Simulation summary

formula; symmetry; system; theory; remark; result; observed
BaCuSbF; P4/nmm; (100) surface, 9.0 Å film; PBE; -; "avg. NN distance rNN 2.601 angstrom; film thickness (nucleus to nucleus) 8.250 angstrom; shortest interatomic distance 2.546 angstrom"; -
NiFe; P4/nmm, No. 129; (100) facet, thickness t = 6.2 Å; EAM (force field); -; surface energy γ 2.0 J/m^2; -
Al6P2As3Sb; Cm, No. 8; -; PET-MAD-S 1.6 (machine-learned potential); -; enthalpy of formation -0.6 eV per atom; -
BiSbTe3; R3m, No. 160; freestanding sheet, 1-layer slab; HSE06; doubtful; CBM depth below vacuum 4.2 eV; -
K4ZnAsP; R3m; Li substituting for Zn, 1 in 4; PBEsol; -; ΔE_sub 1.0 eV; -
wurtzite CdTe; -; (10-10) facet, thickness t = 4.0 Å; PBE; -; surface energy γ 0.2 J/m^2; -
HfSiC2; R3m; (11-20) surface, 6.6 Å film; PET-OMAD-S (machine-learned potential); -; surface energy γ 1.6 J/m^2; -
NbMoN2; P-6m2; (11-20) surface, 5.9 Å film; PBE; -; density of electronic states g(E) within roughly 0.2 eV on either side of the Fermi level 0.459 states/eV per atom; -
HfZrSe2Te2; Pm, No. 6; -; LDA; doubtful: it includes the strain energy of another functional's geometry; enthalpy of formation -1.1 eV per atom; -
Bi3SbSe2Te4; -; freestanding sheet; PBEsol; -; calculated bandgap energy 0.7 eV; -
In3AlGa2S2Se4; Cm; -; PBE+D3(BJ); -; "crystallographic density Dx 4.785 g/cm3; avg. NN distance rNN 2.497 angstrom; unit-cell parameter a 16.38 angstrom; b 3.831 angstrom; c-axis length 11.97 angstrom; conventional unit cell angle β 124.6 °"; -
CrCS; Pmn21; (100) surface, 7.2 Å film; PBEsol; doubtful: the cell's symmetry or starting geometry may have kept it from a lower structure; surface energy γ 1.0 J/m^2; -
SnGeSb2Se2Te3; Cm, No. 8; (010) facet, thickness t = 11.8 Å; rSCAN; doubtful: it includes the strain energy of another functional's geometry; surface energy γ 0.1 J/m^2; -
LuScSi2O7; C2; N substituting for O (site 4 of 4), 1 in 21; PBEsol0; doubtful; calculated largest eigenvalue gap in the neighborhood of the Fermi level 3.910 eV; -
WMoP2As2; Cm, No. 8; -; PBEsol; -; enthalpy of formation -0.3 eV per atom; -
Ga2AlP2Sb; P3m1, No. 156; -; PET-OMat-S (machine-learned potential); -; K0 62 GPa; -
CaPt5; P6/mmm; Zr substituting for Ca, 1 in 6; PBEsol; -; density of electronic states g(E) within roughly 0.4 eV on either side of the Fermi level 0.672 states/eV per atom; -
Hf2Ta3C5; Immm, No. 71; (010) facet, thickness t = 9.0 Å; PET-MAD-S 1.6 (machine-learned potential); -; surface energy γ 1.6 J/m^2; -
Sn2GeSTe2; P3m1, No. 156; -; PBEsol; -; volume 27 Å³ per atom; -
SnCdSeTe; R3m, No. 160; (11-20) facet, thickness t = 4.3 Å; r2SCAN; doubtful: it includes the strain energy of another functional's geometry; surface energy γ 0.1 J/m^2; -
Mn2Sb; P4/nmm, No. 129; (100) facet, thickness t = 9.7 Å; RPBE; not the ground state; vacuum work function 3.8 eV; -
NaCl-type NaI; -; (110) facet, thickness t = 11.3 Å; r2SCAN; -; ionization potential (IP) 5.8 eV; NaI (Fm-3m): ionisation energy = 7.3 eV (photoemission threshold)
GeSiO4; Pmn21, No. 31; (100) facet, thickness t = 6.9 Å; LDA; -; ionization potential (IP) 7.1 eV; -
CoFe; P-6m2, No. 187; -; PBE; doubtful; volume 10 Å³ per atom; CoFe (Pm-3m): volume = 11.66 Å³/atom (diffraction)
SnGeO4; P-421m, No. 113; (100) facet, thickness t = 4.6 Å; PBE0@PBE; -; CBM depth below vacuum 5.2 eV; -
NiCu5; P4/mmm; -; PBEsol; -; volume 11 Å³ per atom; -
berndtite (SnS2); P-3m1, No. 164; freestanding sheet, 1-layer slab; rVV10; -; "avg. NN distance rNN 2.619 angstrom; thickness t measured between outermost atomic centres 2.988 angstrom; unit-cell parameter a 3.725 angstrom"; -
Sn2S3Se; Pm, No. 6; freestanding sheet, 2-layer; PBE+D3; doubtful; CBM depth below vacuum 5.5 eV; -
InF3; R-3c, No. 167; indium-site cadmium, 1 in every 8 substituted; SevenNet-0 (machine-learned potential); -; ΔE_sub 3.5 eV; -
cassiterite (SnO2); -; (001) facet, thickness t = 4.8 Å; PBE; -; CBM depth below vacuum 5.7 eV; SnO2 (P42/mnm): electron affinity = 4.3 eV
high-temperature tetragonal NbPO5; -; niobium-site hafnium, 1 in every 4 substituted; HSE06; doubtful: a missing or small moment may come from starting with too little spin, or none; "total spin moment ms of the cell 0.000 Bohr magnetons; highest spin moment of any atom 0.002 Bohr magnetons"; -
TiRuGe; -; (001)-oriented slab, around 12 Å in thickness, indices relative to the ordered structure's axes, outermost Ti exchanged for W; PBEsol; -; density of electronic states g(E) within roughly 0.2 eV on either side of the Fermi level 0.816 states/eV per atom; -